Simulation summary

When fcc Ir is calculated with AM05, the atomic volume is 13.9 Å³/atom. When it is measured, the volume is 14.15 Å³/atom (diffraction).

When L11 PtCu (space group R-3m) (at p = 12 GPa) is calculated with PET-OMAD-S (machine-learned potential), the atomic volume is 12.7 Å³/atom.

When tetragonal Cu2CdPbO4 (space group P4mm) is calculated with r2SCAN+rVV10 (remark: doubtful: it includes the strain energy of another functional's geometry), the E_f is -0.77 eV atom⁻¹.

We ran PET-OMat-S (machine-learned potential) on Cd6GaBi (space group R-3m) (remark: without LO-TO splitting) and found that its highest phonon wavenumber at q = 0 (without LO–TO splitting) is 110 cm⁻¹.

When orthorhombic Lu2FeO4 (space group Cmce) is calculated with PBE+U, the magnetization M is 0.00 μB per atom.

We ran DFT (PBEsol) on trigonal Mn6O (space group P-31m) and found that its E_f is -0.25 eV atom⁻¹.

When rhombohedral In3B2P3Sb2 (space group R3m) (at p = 4 GPa) is calculated with r2SCAN+D4, the calculated band gap E_g is 0.00 eV.

We ran DFT (LDA) on 4H-Ge (P63/mmc symmetry prior to optimization) and found that its shear modulus (VRH average) is 55.25 GPa, its Hill Young's modulus E_H is 132.6 GPa, its second-order elastic constant C11 is 153.3 GPa, its second-order elastic constant C12 is 38.65 GPa, its second-order elastic constant C13 is 26.87 GPa and its second-order elastic constant C33 is 170.8 GPa. Measurements on Ge (Fd-3m) find a shear modulus of 54.8 GPa and a Young's modulus of 128 GPa.

When CsH2PO4 (space group P21/m) (+1.5% biaxial strain in the (001) plane) is calculated with revPBE+D3(BJ), the electron effective mass m* is 0.48 m_e.

We ran revPBE on cubic Sr2HfFeO6 (space group Fm-3m) (spin polarization neglected) (remark: doubtful) and found that its DOS within ~0.4 eV of E_F is 0.630 states/eV per atom.

When monoclinic Na3BN2 (space group P21/c) is calculated with revTPSS, the directionally averaged hole effective mass (harmonic mean) is 3.170 m_e.

When monoclinic Cu2WS2Se2 (space group P2) ([010] axis strained uniaxially by +1.5%) is calculated with rev-vdW-DF2 (remark: doubtful), the mean strain normal to the load axis is -0.266 %.

We ran DFT (PBE) on tetragonal FeO (space group P42/mmc) (remark: not the ground state) and found that its E_f is -0.91 eV atom⁻¹. Experiment gives FeO (wüstite, Fm-3m) a formation enthalpy of -272 kJ/mol (298.15 K, actual composition about Fe0.95O).

We ran DFT (PBEsol) on rhombohedral ScZnAlO4 (space group R3m) (remark: doubtful) and found that its directionally averaged hole effective mass (harmonic mean) is 1.758 m_e.

We ran rev-vdW-DF2 on trigonal GeBi3SbS7 (space group P3m1) (biaxially strained by -1% in the (0001) plane) and found that its directionally averaged hole effective mass (harmonic mean) is 0.420 m_e, its strain energy per atom is 1.710 meV per atom and its average in-plane stress (tensile positive) is -1.046 GPa.

We ran DFT (PBEsol) on paraelectric SrBi2Ta2O9 (space group I4/mmm) and found that its atomic volume is 13.4 Å³/atom. When it is measured, the volume is 13.85 Å³/atom (diffraction).